At the DFT (r2SCAN) level, Fe8Ag in I4/mmm, no. 139 ((001) biaxial strain, ε_∥ = -3.6%, ε_⊥ = 0) shows a D(E) averaged from about 0.2 eV below to about 0.2 eV above E_F of 0.576 states/eV per atom, a spin polarization around the Fermi energy of -58.31 % and a maximum atom-resolved spin moment of 2.649 μ_B.
According to DFT-PBEsol, ScGa2AlN4 in Pm, no. 6 (under 2 GPa pressure) has an average electron effective mass of 0.28 m_0.
At the RPA@PBEsol level, ordered MnAl0.5Ga0.5 in P4/mmm, no. 123 (remark: doubtful: it includes the strain energy of another functional's geometry) shows a heat of formation of -0.1 eV per atom.
According to MS-PBEl, RuF2Cl2 in Cmmm, no. 65 (remark: not the ground state) has a net magnetic moment μ of 0.4 μB per atom.
According to hybrid DFT (HSE06), Fe3Co2Ni in C2/m, no. 12 (under 9 GPa pressure) has a calculated band-gap energy of 0.0 eV.
According to HSE06+D3, C26H18Se2 in P-1, no. 2 (under 4 GPa pressure) has a calculated band-gap energy of 2.4 eV.
At the DFT-PBEsol level, LiBa2O6Br in Fm-3m, no. 225 (remark: without LO-TO splitting) shows a maximum zone-center phonon frequency (no LO-TO splitting) of 612 cm⁻¹.
According to RPA@PBEsol, VAs in I41md (remark: doubtful: it includes the strain energy of another functional's geometry) has a heat of formation of -0.6 eV per atom.
At the DFT (r2SCAN) level, Zr2PtCo3Si4 in P-4m2 shows a mean atomic volume of 14 Å³ per atom.
According to DFT-PBEsol, Li2MgSiS4 in I-4, no. 82 ((001) biaxial strain, ε_∥ = +2%, ε_⊥ = 0) (remark: doubtful: two programs disagree under PBEsol) has a strain energy per atom of 3.943 meV atom⁻¹.
At the PET-OMat-S (machine-learned potential) level, PtCu4Ni2 in P-1, no. 2 shows a mean atomic volume of 12 Å³ per atom.
According to DFT (LDA), PdV2Se6 in C2/m, no. 12 (remark: doubtful: it includes the strain energy of another functional's geometry) has a heat of formation of -0.6 eV per atom.
At the PBE0 level, ordered HgS0.6Se0.4 in Cm, no. 8 (uniaxial [010] strain of +0.8%) shows a calculated lowest direct bandgap of 0.640 eV.
According to DFT (r2SCAN), Pb5SSe2Te2 in R3m, no. 160 (remark: doubtful) has an average electron effective mass of 0.20 m_0.
According to DFT (r2SCAN), LaPd6Bi in P4/mmm, no. 123 has an a-axis length of 4.176 Å, a unit-cell parameter c of 8.237 Å, a density of 11.40 g/cm^3 and a ⟨d_NN⟩ of 2.907 Å.
At the r2SCAN+rVV10 level, Ga2Hf2O7 in C2/m, no. 12 shows a calculated lowest direct bandgap of 3.127 eV.
At the PET-OMAD-S (machine-learned potential) level, Ca4NiSe6 in R-3c, no. 167 (remark: without LO-TO splitting) shows a maximum zone-center phonon frequency (no LO-TO splitting) of 236 cm⁻¹.
At the PET-MAD-S 1.6 (machine-learned potential) level, WAs2 in Cmc21, no. 36 (uniaxial [001] strain of -0.5%) shows a mean atomic volume of 17 Å³ per atom.
At the mBEEF level, SnGe3STeSe2 in Pm (Pm order with 46% unlike pairs) (remark: doubtful: it includes the strain energy of another functional's geometry) shows a ΔE relative to the Pm ordered structure (62% unlike pairs) of 12.22 meV atom⁻¹.
At the DFT (r2SCAN) level, BeTl2GeTe4 in I-42m, no. 121 (I-42m ordering, 33% unlike pairs) shows a D(E) averaged from about 0.4 eV below to about 0.4 eV above E_F of 0.269 states/eV per atom and a ΔE relative to the I-42m ordered structure (100% unlike pairs) of 47.40 meV atom⁻¹.
According to SevenNet-l3i5 (machine-learned potential), In2Si2S5O in Cm, no. 8 (remark: without LO-TO splitting) has a maximum zone-center phonon frequency (no LO-TO splitting) of 773 cm⁻¹.
At the AM05 level, CsK2I3 in P-3m1 shows an incompressibility of 9 GPa.
At the MACE-MPA-0 (machine-learned potential) level, Co2Pd3 in C2/m, no. 12 shows a mean atomic volume of 14 Å³ per atom.
According to optB88-vdW, ZnNi3 in I4/mmm, no. 139 (constrained to the NbNi3 lattice) has a net magnetic moment μ of 0.3 μB per atom.
At the hybrid DFT (HSE06) level, FeSeO in P21/c, no. 14 shows a calculated band-gap energy of 3.0 eV.
According to DFT-PBEsol, Fe2PtNi9 in Cmmm, no. 65 has a largest Pt–ligand distance in the first coordination shell of 2.556 Å.
At the DFT-PBEsol level, NaBa2O6Br in Fm-3m, no. 225 (constrained to the NaBa2O6I lattice) shows a ⟨d_NN⟩ of 2.095 Å and an average nearest-neighbor distance at the 6-coordinate Br site of 1.816 Å.
According to HISS, Rh2CoPtAl4 in R-3m, no. 166 (biaxial ε_∥ = -1%, (0001) plane) has a calculated band-gap energy of 0.0 eV.
At the DFT (r2SCAN) level, Ru4IrRhSi2 in P-4m2, no. 115 (constrained to the Fe4IrRhSi2 lattice) shows a D(E) averaged from about 0.2 eV below to about 0.2 eV above E_F of 0.753 states/eV per atom, a spin polarization around the Fermi energy of -15.54 % and a maximum atom-resolved spin moment of 1.379 μ_B.
At the PET-OMat-S (machine-learned potential) level, TiMo3V2N6 in P3m1, no. 156 shows a lowest zone-center optical phonon frequency (negative if imaginary) of 96.32 cm⁻¹.
In experiments on unstrained BiNiO3 (triclinic distorted perovskite, P-1), the band gap is 1.1 eV (powder, soft X-ray emission and absorption). At the hybrid DFT (HSE06) level, BiNiO3 in R3c (+2% uniaxial strain along [0001], other dimensions held) shows a calculated band-gap energy of 0.0 eV.
At the SevenNet-0 (machine-learned potential) level, TaW7 in C2/m, no. 12 (uniaxial [100] strain of +1.6%) shows a mean atomic volume of 16 Å³ per atom.